When Ga5N3As2 (R3m) (at 2.5 GPa) is calculated with HISS, the computed band gap is 0.00 eV.

We ran EAM (force field) on AuNiPt₈ (P4/m) and found that its transverse speed of sound in a polycrystal is 1.748 km/s and its elastic Debye temperature is 240.0 K.

When AsGa₆N₅ (P31m) is calculated with DFT (PBEsol), the computed band gap is 0.98 eV.

We ran hybrid DFT (HSE06) on tungsten(VI) sulfide (P6/mmm) and found that its computed band gap is 0.00 eV.

We ran LDA (VWN) on YZrAs2 (R-3m) and found that its density of states within about 0.2 eV of the Fermi level is 0.443 states/eV per atom and its mean Fermi velocity is 5.600 10⁵ m/s.

We ran DFT (r2SCAN) on IrNi₂Ru₃ (P3m1) and found that its formation energy is 0.08 eV per atom.

We ran DFT (PBEsol) on AlBaInSe₂Te₂ (Ama2) and found that its longitudinal speed of sound in a polycrystal is 2.862 km/s, its transverse speed of sound in a polycrystal is 1.587 km/s and its elastic Debye temperature is 164.8 K.

When GeS₄SrZn (I4̄) is calculated with DFT (PBEsol), the hole mass (harmonic mean over directions) is 1.434 m_e, the shear modulus (Hill average) is 21.09 GPa, the Young's modulus (Hill average) is 52.96 GPa, the elastic constant C11 is 66.83 GPa and the elastic constant C12 is 21.75 GPa.

We ran DFT (PBEsol) on CuLaNiY (Amm2) and found that its bulk modulus is 65 GPa.

We ran SevenNet-l3i5 (machine-learned potential) on Ag₃Mg₄Sc (Im3̄m) and found that its shear modulus (Hill average) is 17.19 GPa, its Young's modulus (Hill average) is 46.99 GPa, its highest zone-centre vibration of the computed cell is 252.0 cm⁻¹, its Poisson's ratio (Hill average) is 0.367, its longitudinal speed of sound in a polycrystal is 4.040 km/s and its transverse speed of sound in a polycrystal is 1.852 km/s.

When lead disulfide (Pnnm) is calculated with hybrid DFT (HSE06), the highest zone-centre vibration of the computed cell is 512.5 cm⁻¹.

When SrCuAs (P63/mmc) is calculated with hybrid DFT (HSE06) (remark: without LO-TO splitting), the highest zone-center phonon is 195 cm⁻¹.

When In2Al2PSb3 (Pmm2) is calculated with DFT (r2SCAN), the highest zone-centre vibration of the computed cell is 383.6 cm⁻¹.

We ran DFT (PBEsol) on AsCsZn (C2/m) (external pressure of 2 GPa) (remark: doubtful) and found that its mean electronic relative permittivity is 8.030 and its long-wavelength refractive index (mean over directions) is 2.834.

When Br₅ClZr₂ (Amm2) is calculated with rVV10, the formation energy is -1.71 eV per atom.

We ran PET-MAD-S 1.6 (machine-learned potential) on ZnCd2S2Se (Imm2) and found that its formation energy is -0.84 eV per atom.

We ran DFT (r2SCAN) on NP₃Sr₄ (Cm) (remark: doubtful: the cell and its end members may not have kept one structure) and found that its energy of mixing from SrN and SrP in the C2/m structure is 14.33 meV/atom.

We ran hybrid DFT (HSE06) on AgAsSe2 (R3m) and found that its computed band gap is 0.47 eV. Experimentally, AgAsSe2 (rocksalt (B1), Fm-3m) has a band gap of 0.9 eV.

When CuNb2Sb3 (P-4m2) (+1.5% uniaxial strain along [001], other dimensions held) is calculated with r²SCAN+SOC, the computed band gap is 0.00 eV.

When Y3HfZr2P6 (C2/m) is calculated with DFT (r2SCAN), the mean distance from Hf to its 6 nearest neighbours is 2.654 Å and the mean distance from Zr to its 6 nearest neighbours is 2.677 Å.

We ran vdW-DF-cx on GeIrTa (P6̄m2) and found that its computed band gap is 0.00 eV. Measurements on GeIrTa (cubic half-Heusler (LiAlSi-type), F-43m) find a band gap of 1.64 eV (ceramic, 300 K, UV-vis diffuse reflectance).

When tantalum(V) oxide (Pmmn) (+1.6% biaxial strain in (100), no Poisson relaxation) is calculated with DFT (r2SCAN), the energy relative to the unstrained cell is 10.07 meV/atom and the mean in-plane stress, positive in tension is 6.891 GPa.

We ran hybrid DFT (HSE06) on LiNaO₄Se (I4̄) and found that its lattice constant a is 5.237 Å, its lattice constant c is 7.665 Å, its density is 2.731 g/cm³ and its mean distance to the nearest neighbour is 1.788 Å.

When GeInLa₂ (Fm3̄m) is calculated with DFT (PBEsol), the lowest optical phonon at the zone centre (negative if imaginary) is 110.0 cm⁻¹.

We ran r²SCAN+SOC on C₅Zr₆ (C2/m) and found that its density of states within about 0.4 eV of the Fermi level is 0.250 states/eV per atom.

When Ta2Nb2CN (P3m1) (+1% biaxial strain in the (0001) plane) is calculated with DFT (PBEsol), the volume is 13.7 Å³ per atom.

We ran mBEEF on NbTaW₂ (Fm3̄m) and found that its density of states within about 0.2 eV of the Fermi level is 0.616 states/eV per atom and its mean Fermi velocity is 7.682 10⁵ m/s.

We ran hybrid DFT (HSE06) on Heusler Co₂GaMn (Fm3̄m) (+4.5% [111] uniaxial strain) and found that its density of states within about 0.2 eV of the Fermi level is 0.252 states/eV per atom, its spin polarisation near the Fermi level is 0.03 % and its largest spin moment on one atom is 4.053 μB. Experiment gives unstrained Co2GaMn (L21, Fm-3m) an ordered moment of 3 μB (for Mn).

When cadmium metastannate (P2₁/m) is calculated with DFT (LDA), the electron effective mass is 0.19 electron masses.

We ran DFT (PBEsol) on InMg₂NaSe₄ (I4̄2m) and found that its volume is 28.1 Å³ per atom.

We ran hybrid DFT (HSE06) on BBaKO₃ (C2/m) (remark: doubtful) and found that its hole mass (harmonic mean over directions) is 3.713 m_e.

We ran PET-OMAD-S+D3(BJ) (machine-learned potential) on Hf₂S₃Se₃Ti (P1) (external pressure of 6 GPa) and found that its lowest optical phonon at the zone centre (negative if imaginary) is 74.06 cm⁻¹.